Calculated properties

Task: estimate the r²SCAN+D3(BJ)-ATM result for the neutral yttrium vacancy (site 2 of 2) in Y3AgGa12 [No. 123] (supercell of 32 atoms).
Answer: density of states N(E) averaged over approximately EF ± 0.4 eV 0.354 states/eV per atom

Q: What does r²SCAN+rVV10 give for iron at the nickel position (11-fold site) in Ni2Sn [No. 194] (substitution level 1/24) (remark: doubtful: it includes the strain energy of another functional's geometry)?
A: The ΔE_sub is 1.06 eV.

Task: estimate the PBEsol result for Ga2AlN2As [P3m1].
Answer: bulk modulus 120 GPa

Task: estimate the v2-sregTM result for AlB3P2As2(11-20) surface [No. 156] (6.7 Å thin film).
Answer: conduction band minimum below the vacuum level 4.33 eV

Q: What does PBEsol give for Ba6PdN [R-3]?
A: The density of states N(E) averaged over approximately EF ± 0.4 eV is 1.045 states/eV per atom.

Task: estimate the SevenNet-0 (machine-learned potential) result for the neutral nitrogen vacancy in KC2N2I [No. 12] (24-atom supercell, referenced to the pure elements).
Answer: defect formation energy 4.33 eV

Q: What does PBEsol give for a neutral C interstitial in SnSi6C7 [R3] (28-atom cell)?
A: The total spin moment per cell is 1.917 μB and the largest single-site spin moment (m_max) is 0.266 μB.

Task: estimate the PBEsol result for CaLaIrCu(110) surface [No. 38] (8.6 Å thin film).
Answer: density of states N(E) averaged over approximately EF ± 0.2 eV 0.537 states/eV per atom

Q: What does r2SCAN give for neutral zirconium on the gold site (next to 5 Au, 1 Sc and 4 Zr) in ScZr2Au6 [No. 12] (supercell of 27 atoms)?
A: The average outward displacement of the defect's nearest neighbors is 0.033 Å and the maximum displacement of a host atom from its unrelaxed position is 0.180 Å.

Task: estimate the vdW-DF-cx result for the (110) surface of MnPtCuAl [F-43m] (4.2 Å film) (remark: doubtful: it includes the strain energy of another functional's geometry).
Answer: surface energy γ 1.98 J/m2

Task: estimate the r²SCAN+SOC result for V3Au2(110) surface [No. 139] (6.5 Å thin film).
Answer: vacuum work function 4.71 eV

Q: What does HSE06 give for the (11-20) surface of PtNi2Si4 [R-3m] (9.2 Å film)?
A: The calculated bandgap energy is 0.00 eV.

Task: estimate the PET-OMat-S (machine-learned potential) result for neutral tellurium on the zinc site (site 6 of 7) in CdZn7SeTe7 [No. 1] (32-atom supercell, referenced to the pure elements).
Answer: defect formation energy 2.56 eV

Q: What does r²SCAN+rVV10 give for Ti3Ru(010) surface [No. 71] (4.4 Å thin film)?
A: The density of states N(E) averaged over approximately EF ± 0.2 eV is 1.533 states/eV per atom.

Task: estimate the r2SCAN result for Nb6Ni7 mu phase.
Answer: volume per atom 13.7 A^3/atom

Task: estimate the r²SCAN+D4 result for RbSbF3Br [P-1] (remark: doubtful: it includes the strain energy of another functional's geometry).
Answer: E_form -2.41 eV per atom

Q: What does PBEsol give for a neutral As-on-Al antisite (site 2 of 2) in Ga2Al3As5 [C2] (40-atom cell, from the pure elements)?
A: The defect formation energy is 2.26 eV.

Task: estimate the PBEsol result for rock-salt NaCl.
Answer: calculated bandgap energy 5.05 eV
When it is measured, the band gap is 8.5 eV.

Task: estimate the rVV10 result for a sheet of Hf4SSe6Te [Cm] (2 layers).
Answer: conduction band minimum below the vacuum level 5.07 eV

Q: What does GAM give for MgY2Zn2Cd2 [C2/m]?
A: The E_form is -0.12 eV per atom.

Q: What does BLYP give for a neutral magnesium self-interstitial in MgZn3SeTe3 [No. 8] (32-atom supercell, referenced to the pure elements) (remark: doubtful: it includes the strain energy of another functional's geometry)?
A: The defect formation energy is 0.67 eV.

Task: estimate the SOGGA result for LaFe2PN(100) surface [No. 63] (5.6 Å thin film).
Answer: vacuum work function 3.70 eV

Task: estimate the r2SCAN result for the neutral zirconium vacancy (site 2 of 4) in Zr2B [No. 160] (supercell of 24 atoms).
Answer: average outward displacement of the defect's nearest neighbors -0.018 Å and maximum displacement of a host atom from its unrelaxed position 0.084 Å

Q: What does HSE06 give for potassium at the barium position (next to 2 Ag and 10 Ga) in Ba2AgGa3 [No. 69] (substitution level 1/8)?
A: The ΔE_sub is 1.47 eV.